Crystal, Space group, System, experiment, Method, Remark, Result
triclinic Al5GaAs4Sb2, "P1, #1", -, -, PBE0@PBE, -, theoretical band gap 2.17 eV
hexagonal-diamond Ge, P63/mmc, +1% uniaxial strain along [11-20], "unstrained Ge (4-layer polytype, P63/mmc): highest zone-centre phonon = 299 cm⁻¹ (powder, Raman)", SCAN, without LO-TO splitting, top optical phonon 294 cm⁻¹
hexagonal MoB2, "P63/mmc, #194", "+2.25% uniaxial strain along [1-100], other dimensions held", -, PET-MAD-S 1.6 (machine-learned potential), -, "energy relative to the unstrained cell 7.093 meV/atom; uniaxial stress, positive in tension 10.83 GPa"
trigonal Al2InGa3As6, "P31m, #157", +0.8% biaxial strain in the (0001) plane, -, DFT-PBEsol, -, volume 23.8 Å³ per atom
orthorhombic SnSi5Ge6, "Pmm2, #25", -, -, GFN1-xTB (tight binding), -, theoretical band gap 0.29 eV
monoclinic GeSi2O6, "C2, #5", +3% shear strain between [010] and [100], -, AM05, doubtful: it includes the strain energy of another functional's geometry, energy relative to the unstrained cell 0.998 meV/atom
InAgO, Pma2, -, -, optB88-vdW, -, density of states within about 0.4 eV of the Fermi level 0.126 states/eV per atom
tetragonal Li2BaGa2, "I4/mmm, #139", -, -, DFT-PBE, -, volume 24.7 Å³ per atom
rhombohedral Cs2In2Br3F3, "R3m, #160", -, -, DFT (LDA), -, theoretical smallest direct gap 2.790 eV
orthorhombic SrPbZr2O6, "Pmm2, #25", on the lattice of CaPbZr2O6, -, DFT-r2SCAN, -, mean distance to the nearest neighbour 2.133 Å; mean distance from the Sr site to its 4 nearest neighbours 2.673 Å
CdCuS2, P3m1, -, -, PET-OMat-S (machine-learned potential), -, volume 21.5 Å³ per atom
Ge3Si3N8, P-6, -2.25% biaxial strain in the (0001) plane, -, DFT-PBEsol, -, strain normal to the (0001) plane 1.095 %
cubic Co4Al3Fe, "Im-3m, #229", -, -, DFT (LDA), -, volume 10.8 Å³ per atom
tetragonal Fe2Co2Pd, "I4mm, #107", -, -, MACE-MPA-0 (machine-learned potential), doubtful: it relaxed to a cell whose proportions differ from the given one's by over 8%, shear modulus (Hill average) 63.60 GPa; Young's modulus (Hill average) 170.4 GPa; elastic constant C11 224.1 GPa; elastic constant C12 137.3 GPa; elastic constant C13 166.8 GPa; elastic constant C33 202.9 GPa
trigonal Cd2HgZnS4, "P3m1, #156", P3m1 order with 20% unlike pairs, -, HSE06@PBE, -, theoretical band gap 1.62 eV
monoclinic W3MoSi8, "C2/m, #12", -, -, DFT-PBEsol, -, energy of formation -0.49 eV per atom
trigonal P2O3, "P-3m1, #164", at 3 GPa, -, RPBE, -, density of states within about 0.2 eV of the Fermi level 0.128 states/eV per atom
Pb2O3, Cmcm, -2% uniaxial strain along [100], -, PET-MAD-S 1.6 (machine-learned potential), -, "energy relative to the unstrained cell 3.988 meV/atom; uniaxial stress, positive in tension -4.160 GPa"
rhombohedral Mg4MnO5, "R-3m, #166", +1.6% uniaxial strain along [0001], -, MACE-MPA-0 (machine-learned potential), -, "energy relative to the unstrained cell 2.210 meV/atom; uniaxial stress, positive in tension 4.432 GPa"
orthorhombic TaNbAsP, "Imm2, #44", +3% biaxial strain in the (010) plane, -, DFT-PBEsol, doubtful, density of states within about 0.2 eV of the Fermi level 0.150 states/eV per atom
rhombohedral GaFeO3, "R32, #155", +1.2% biaxial strain in the (11-20) plane, -, CHGNet 0.3.0 (machine-learned potential), not the ground state, "energy relative to the unstrained cell 1.858 meV/atom; mean in-plane stress, positive in tension 2.437 GPa"
BaPbHfZrO6, Pmmm, +1% uniaxial strain along [010], -, DFT-r2SCAN, -, volume 14.6 Å³ per atom
fluorite CaF2, -, -, "optical gap = 11.11 eV (single crystal, synchrotron normal-incidence reflectance)", GW (G0W0@PBE), -, theoretical band gap 10.73 eV
trigonal Mg2AsI, "P3m1, #156", -, -, r2SCAN0, -, theoretical band gap 3.43 eV